Computed values

Sr₃Nb₆O₁₁ [P3̄m1] by r²SCAN => ε∞ (r2SCAN) 6.82
gamma-tellurium dioxide by r²SCAN => ε∞ (r2SCAN) 4.56 [experimental value: TeO2 (alpha, tetragonal paratellurite, P41212): electronic permittivity = 5.38 (single crystal, along c, 300 K, FT-IR reflectance)]